crystal & space group & system & method & remark & result & experiment \\
\hline
CaTi2O4-type MgAl2O4 & - & Ag_Mg, 1 in every 10 substituted & MS1 & - & calculated largest energy gap near the Fermi level 3.730 eV; calculated ε(lowest unoccupied) − ε(highest occupied) 1.228 eV & - \\
AgNCO & P21/m & - & SCAN+rVV10 & - & calculated largest energy gap near the Fermi level 2.222 eV; calculated ε(lowest unoccupied) − ε(highest occupied) 2.222 eV & - \\
CaGeTe2 & R-3m, #166 & P_Te, 1 in every 14 substituted & r²SCAN & - & calculated largest energy gap near the Fermi level 1.775 eV; calculated ε(lowest unoccupied) − ε(highest occupied) 0.000 eV & - \\
LaTaN2O & Pmc21 & - & SG4 & - & calculated largest energy gap near the Fermi level 1.017 eV; calculated ε(lowest unoccupied) − ε(highest occupied) 1.017 eV & LaTaN2O (phase not stated): optical gap = 2.0 eV (powder, diffuse reflectance onset) \\
GaAl3PAs3 & P3m1, #156 & - & HSE06 & - & calculated largest energy gap near the Fermi level 2.095 eV; calculated ε(lowest unoccupied) − ε(highest occupied) 2.095 eV & - \\
Be5Zn5S8Te2 & Cm, #8 & - & MS-B86bl & - & calculated largest energy gap near the Fermi level 1.405 eV; calculated ε(lowest unoccupied) − ε(highest occupied) 1.405 eV & - \\
Cs2PtP2 & C2/c, #15 & C_P, 1 in every 12 substituted & HSE06 & doubtful & calculated largest energy gap near the Fermi level 0.904 eV; calculated ε(lowest unoccupied) − ε(highest occupied) 0.904 eV & - \\
LiCu2TaSe4 & P-42m & - & PBEsol & - & calculated largest energy gap near the Fermi level 1.498 eV; calculated ε(lowest unoccupied) − ε(highest occupied) 1.498 eV & - \\
Pd2OCl2 & I41/amd, #141 & - & PBE0 & - & calculated largest energy gap near the Fermi level 3.260 eV; calculated ε(lowest unoccupied) − ε(highest occupied) 3.260 eV & - \\
Rb2AgBiCl6 & I4/m & S substituting for Cl (4-fold site), 1 in 18 & HSE06 & doubtful: the run may have ended in a false, metastable or unconverged electronic or spin state & calculated largest energy gap near the Fermi level 2.554 eV & - \\
CaSeO4 & Cmce & Te substituting for Se, 1 in 4 & DD-r²SCANH & - & calculated largest energy gap near the Fermi level 7.327 eV; calculated ε(lowest unoccupied) − ε(highest occupied) 7.327 eV & - \\
Ba2V3O9 & P21, #4 & - & HSE06 & - & calculated largest energy gap near the Fermi level 2.887 eV; calculated ε(lowest unoccupied) − ε(highest occupied) 2.887 eV; highest spin moment of any atom 0.781 Bohr magnetons & - \\
Bi2TeO5 & Aem2 & - & HSE06+D3(BJ) & - & calculated largest energy gap near the Fermi level 3.193 eV; calculated ε(lowest unoccupied) − ε(highest occupied) 3.193 eV & band gap = 3.21 eV \\
LiSrCuF6 & P312, #149 & O_F, 1 in every 18 substituted & HSE06 & - & calculated largest energy gap near the Fermi level 4.150 eV; calculated ε(lowest unoccupied) − ε(highest occupied) 3.192 eV; total spin moment m_s of the cell 7 Bohr magnetons; highest spin moment of any atom 1.314 Bohr magnetons & - \\
Zn6S4SeTe & Cm, #8 & neutral Se_i, 36-atom supercell & DD-RSH-CAM & - & calculated largest energy gap near the Fermi level 2.581 eV; calculated ε(lowest unoccupied) − ε(highest occupied) 2.581 eV & - \\
zinc-blende CdS & F-43m, #216 & C_S, 1 in every 16 substituted & DD-PBE0 & - & calculated largest energy gap near the Fermi level 0.865 eV; calculated ε(lowest unoccupied) − ε(highest occupied) 0.000 eV; total spin moment m_s of the cell 2 Bohr magnetons; highest spin moment of any atom 0.633 Bohr magnetons & undoped CdS (β, zincblende, F-43m): band gap = 2.5 eV \\
wolframite-type ScTaO4 & P2/c & - & CAM-B3LYP & - & calculated largest energy gap near the Fermi level 9.021 eV; calculated ε(lowest unoccupied) − ε(highest occupied) 9.021 eV & - \\
Bi2O2Te & I4/mmm & Se substituting for Te, 1 in 5 & HSE06 & - & calculated largest energy gap near the Fermi level 0.467 eV; calculated ε(lowest unoccupied) − ε(highest occupied) 0.467 eV & - \\
Sr5S4Se & C2/m & - & M05 & - & calculated largest energy gap near the Fermi level 4.554 eV; calculated ε(lowest unoccupied) − ε(highest occupied) 4.554 eV & - \\
M-type GdTaO4 & C2/c, #15 & La_Gd, 1 in every 4 substituted & PBEsol & - & calculated largest energy gap near the Fermi level 3.453 eV; calculated ε(lowest unoccupied) − ε(highest occupied) 3.453 eV & - \\
wolframite-type MgWO4 & P2/c, #13 & Au_Mg, 1 in every 4 substituted & HSE06 & - & calculated largest energy gap near the Fermi level 1.730 eV; calculated ε(lowest unoccupied) − ε(highest occupied) 0.000 eV & undoped MgWO4 (wolframite, P2/c): band gap = 4.06 eV (direct, optical absorption) \\
CsRb3Cu2As2 & Pm & - & HSE06 & - & calculated largest energy gap near the Fermi level 1.528 eV; calculated ε(lowest unoccupied) − ε(highest occupied) 1.528 eV & - \\
La2YLuO6 & R3 & neutral Y-on-La antisite (site 1 of 2), 30-atom cell & HSE06 & - & calculated largest energy gap near the Fermi level 5.436 eV; calculated ε(lowest unoccupied) − ε(highest occupied) 5.436 eV & - \\
CuBiW2O8 & P1, #1 & vanadium substituting for tungsten (site 2 of 2), 1 in every 8 substituted & PBEsol & doubtful: the cells may differ in a second way, such as a distortion that only some of them made, so their differences needn't come from the stated change & calculated largest energy gap near the Fermi level 0.977 eV; calculated ε(lowest unoccupied) − ε(highest occupied) 0.000 eV & undoped CuBiW2O8 (P1): band gap = 1.97 eV (powder, band-edge photoluminescence) \\